Calculated properties

Compound & Symmetry & Case & Functional & Remark & Result & lab value \\
\hline
tetragonal barium tungstate & - & - & r²SCAN & the highest polar mode's & ν_TO(Γ) 821 cm⁻¹ & - \\
NaH & Fm-3m & - & GGA-PBEsol & - & volume 13.8 Å³/atom & volume 14.53 Å³/atom (diffraction) \\
La-V-Al compound LaV₂Al₂₀ & Fd3̄m, No. 227 & - & BLYP & - & magnetic moment 0.00 μ_B/atom & - \\
P-phase sodium niobium oxide & Pbcm, No. 57 & geometry optimized with r2SCAN & r²SCANh & - & theoretical minimum vertical gap between the valence and conduction bands 3.70 eV & smallest direct gap 4.45 eV (295 K, spectroscopic ellipsometry) \\
rock-salt barium sulphide & - & - & r²SCAN & - & K_0 44 GPa & bulk modulus 55.1 GPa (diamond-anvil powder XRD) \\
lithium metaborate & P2₁/c, No. 14 & - & r²SCAN & - & cohesive energy (E_c) 5.91 eV per atom & - \\
BaPd(IO3)4 & P1 & on the r2SCAN structure & G₀W₀@r²SCAN & - & theoretical energy band gap 4.14 eV & band gap 1.97 eV (UV-vis diffuse reflectance) \\
aluminum arsenide & - & - & B3LYP & without LO-TO splitting & highest Γ-point phonon frequency 351 cm⁻¹ & highest zone-centre phonon 363 cm⁻¹ (zinc blende, Raman) \\